First-principles data

[r2SCANh] VCl3 [R-3]: average volume per atom = 24.5 Å³ per atom; vs observed: volume = 22.62 Å³/atom (diffraction)
[GGA-PBEsol] awaruite (Ni₃Fe): average volume per atom = 10.6 Å³ per atom; vs observed: volume = 11.14 Å³/atom (diffraction)
[HSE] lithiophilite (MnLiPO₄): average volume per atom = 10.8 Å³ per atom; vs observed: volume = 10.81 Å³/atom (diffraction)
[vdW-DF3-opt2] Na3MoO4Cl [P4/nmm]: average volume per atom = 16.4 Å³ per atom; vs observed: volume = 16.66 Å³/atom (296 K, diffraction)
[LDA] SrGeO₃ [Pm3̄m]: average volume per atom = 10.7 Å³ per atom; vs observed: SrGeO3 (C2/c): volume = 15.91 Å³/atom (293 K, diffraction)
[GGA-PBE] C15 Ir₂Y [Fd3̄m]: average volume per atom = 18.1 Å³ per atom; vs observed: volume = 17.58 Å³/atom (diffraction)
[vdW-DF-cx] double perovskite WNiBa₂O₆: average volume per atom = 12.9 Å³ per atom; vs observed: volume = 13.11 Å³/atom (diffraction)
[revTPSS] Zn₄Si₂O₇(OH)₂·H₂O [Imm2]: average volume per atom = 11.8 Å³ per atom; vs observed: volume = 11.53 Å³/atom (diffraction)
[AM05] SrO₂H₂ [Pnma]: average volume per atom = 11.6 Å³ per atom
[optB88-vdW] orthorhombic ScLaO₃ [Pnma]: average volume per atom = 13.4 Å³ per atom; vs observed: volume = 13.31 Å³/atom (diffraction)
[revPBE+D3] rutile MgF₂: average volume per atom = 11.3 Å³ per atom; vs observed: volume = 10.73 Å³/atom (diffraction)
[BEEF-vdW] alpha-ZrSi [Pnma]: average volume per atom = 17.7 Å³ per atom; vs observed: volume = 17.41 Å³/atom (diffraction)
[r2SCAN+rVV10] Na₂SiO₃ [Cmc2₁]: average volume per atom = 12.6 Å³ per atom; vs observed: volume = 12.58 Å³/atom (diffraction)
[MS2] NaNO2 [Imm2]: average volume per atom = 13.1 Å³ per atom; vs observed: volume = 13.83 Å³/atom (diffraction)
[HSEsol] EuF2 [Fm-3m]: average volume per atom = 16.1 Å³ per atom; vs observed: volume = 16.23 Å³/atom (diffraction)
[LDA] Heusler Ni2MnSn [Fm-3m]: average volume per atom = 12.7 Å³ per atom; vs observed: volume = 13.85 Å³/atom (diffraction)
[B3LYP] Ba2V2Te2O11 [P21/m]: average volume per atom = 17.3 Å³ per atom; vs observed: volume = 16.18 Å³/atom (293 K, diffraction)
[GGA-PBE] LuCo3B2 [P6/mmm]: average volume per atom = 10.6 Å³ per atom; vs observed: volume = 10.77 Å³/atom (diffraction)
[PET-OMATPES (a learned potential that was trained on r2SCAN), at its own relaxed structure and not DFT's] C15 Fe₂Gd: average volume per atom = 16.7 Å³ per atom
[MS2] infinite-layer NiLaO₂: average volume per atom = 12.9 Å³ per atom
[r2SCAN+D3] WNa₃O₄Cl [P4/nmm]: average volume per atom = 16.1 Å³ per atom; vs observed: volume = 16.83 Å³/atom (293 K, diffraction)
[r²SCAN] C15 Zn₂Hf: average volume per atom = 16.1 Å³ per atom; vs observed: volume = 16.34 Å³/atom (diffraction)
[RPBE] cubic CdSe [F4̄3m]: average volume per atom = 31.0 Å³ per atom; vs observed: CdSe (P63mc): volume = 28.05 Å³/atom (diffraction)
[GGA-PBEsol] cubic Laves phase Rh₂Y: average volume per atom = 17.2 Å³ per atom; vs observed: volume = 17.56 Å³/atom (diffraction)